Calculated properties

PBE predicts that a (100) slab of ordered Cd₀.₈Zn₀.₂Te in Imm2, No. 44 (9.2 Å film) has an electron affinity (EA) of 3.9 eV.
PBE+D3 gives a (112̄0) slab of indium gallium zinc oxide (InGaZnO₄) in R3m, No. 160 (6.7 Å film) an electron affinity (EA) of 4.7 eV.
PET-OMat-S (machine-learned potential) predicts that the Ni-Al compound NiAl₃ in C2/m, No. 12 has an enthalpy of formation of -0.2 eV per atom. In experiments on NiAl3 (ε, Pnma), the formation enthalpy is -150.7 kJ/mol.
r2SCAN gives platinum palladium silicide (Pt₅PdSi₃) in C2, No. 5 a DOS near EF (about ±0.2 eV) of 0.266 states/eV per atom.
PBE+D3(BJ) gives Se_W× in ordered W₀.₅Mo₀.₅Se₂ in P6̄m2, No. 187 (24-atom cell) an average outward relaxation of the first-neighbor shell around the defect of 0.079 Å and a maximum host-atom displacement of 0.152 Å.
SevenNet-0 (machine-learned potential) predicts that 1T-TiSe2 in P-3m1 (remark: doubtful: it includes the strain energy of another functional's geometry) has an enthalpy of formation of -1.1 eV per atom.
r2SCAN gives alpha′-Ag₃In a volume of 18 A^3/atom. Measurements on it find a volume of 17.79 Å³/atom (diffraction).
HSE06@PBE predicts that a sheet of WMoO6 in Pmn21 (2 layers) has an electron affinity (EA) of 6.4 eV.
PBE+D3(BJ) predicts that a 2D form of ordered In₀.₅Ga₀.₅S in P3̄m1, No. 164 (1 layer) has a cleavage energy of 0.3 J/m2.
PBE+D3 gives a (100) slab of Mg₂SnSiN₄ in I4̄, No. 82 (4.7 Å film) an ionization potential (IP) of 4.3 eV.
PW91 predicts that a (100) slab of calcium beryllium germanide (CaBe₂Ge₂) in P4/nmm, No. 129 (4.0 Å film) has a DOS near EF (about ±0.2 eV) of 0.498 states/eV per atom.
r2SCAN gives a neutral Ge vacancy (site 2 of 5) in SiGe in P1 (30-atom cell) (remark: doubtful: a label or description may not fit the structure that was computed) a total spin moment per cell of 0.167 Bohr magnetons and a largest atomic spin magnetic moment of 0.053 Bohr magnetons.
LDA predicts that B1 AlN has a calculated lowest direct bandgap of 6.135 eV. In experiments on AlN (F-43m), the smallest direct gap is 5.93 eV (film, spectroscopic ellipsometry).
MACE-MPA-0 (machine-learned potential) predicts that V_Co× in L21 Co₂FeSi (32-atom cell, from the pure elements) has an energy of formation of 1.0 eV.
PBE gives tantalum aluminum boride (TaAlB₄) in Pmmm, No. 47 a lattice constant a of 3.035 Å, a length of lattice vector b of 3.322 Å and a cell parameter along the c axis of 5.275 Å.
PBEsol predicts that V_Se× (site 1 of 3) in ZnCr₂O₂Se₂ in Cm, No. 8 (28-atom cell, from the pure elements) has an energy of formation of 2.7 eV.
PBEsol predicts that a neutral H interstitial in CaCd2Sb2 in P-3m1 (30-atom cell, from the pure elements) has an energy of formation of 1.2 eV.
LDA predicts that Pb₆Se₂STe₃ in Cm, No. 8 (remark: doubtful: it includes the strain energy of another functional's geometry) has a ΔH_mix relative to Pb₂SeTe (Cm) and Pb₂STe (Cm) of -1.705 meV atom⁻¹.
LDA gives BaNiS2 in P4/nmm an enthalpy of formation of -1.5 eV per atom.
PBE predicts that a (112̄0) slab of ordered K₀.₈Na₀.₂Cl in R3̄m, No. 166 (8.8 Å film) has an ionization potential (IP) of 5.9 eV.
LDA gives a 2D form of WSSe in R3m, No. 160 (1 layer) (remark: doubtful) an electron affinity (EA) of 4.3 eV.
r2SCAN gives a (110) slab of Ti-Co-Al compound Ti₂CoAl₃ in P4mm, No. 99 (4.1 Å film) (remark: doubtful: it includes the strain energy of another functional's geometry) an E_surf of 1.7 J/m2.
revPBE gives the (111) surface of IrAl3 in Pm-3m (11.1 Å film) (remark: doubtful: the k-mesh, or the interpolation on it, may be too coarse) a DOS near EF (about ±0.2 eV) of 0.352 states/eV per atom.
PBEsol gives Fe_Zn in magnesium cadmium zinc sulfide (MgCd₂ZnS₄) in P3m1, No. 156 (1 in 4) a largest atomic spin magnetic moment of 3.273 Bohr magnetons.
PBE gives LaPd2Sb2 in P4/nmm a DOS near EF (about ±0.2 eV) of 0.342 states/eV per atom.
AM05 predicts that yttrium gallium scandium nitride (Y₃GaSc₆N₁₀) in Pm, No. 6 (remark: doubtful: it includes the strain energy of another functional's geometry) has a ΔH_mix relative to Y₂Sc₃N₅ (C2/m) and Ga₂Sc₃N₅ (C2/m) of 21.70 meV atom⁻¹.
PBE predicts that Si₇GeC₃Sn₃ in Cm, No. 8 has an enthalpy of formation of 0.5 eV per atom.
HSE06@PBE predicts that a (112̄0) slab of bismuth antimonide (BiSb) in R3m, No. 160 (4.5 Å film) (remark: doubtful: the step to a band edge, which was taken from another method's bands, may not hold here) has a calculated bandgap energy of 0.2 eV.
HSE06@PBE predicts that a 2D form of alpha-PbO (3 layers) has a calculated bandgap energy of 2.5 eV. Measurements on bulk PbO (litharge (α, tetragonal), P4/nmm) find a band gap of 1.9 eV.
PBE predicts that a (112̄0) slab of ordered Sn₀.₂₅Si₀.₇₅ in P3m1, No. 156 (4.1 Å film, hydrogen-capped) has a distance between the slab's top and bottom atomic planes, not counting H of 2.147 Å and a shortest distance between non-H atoms of 2.353 Å.
r2SCAN+D3(BJ)-ATM predicts that Ga2BSbAs2 in P3m1 has a volume of 21 A^3/atom.
PET-MAD-S 1.6 (machine-learned potential) gives NbW2Si6 in C2/m (remark: without LO-TO splitting) an ω_max(Γ) of 420 1/cm.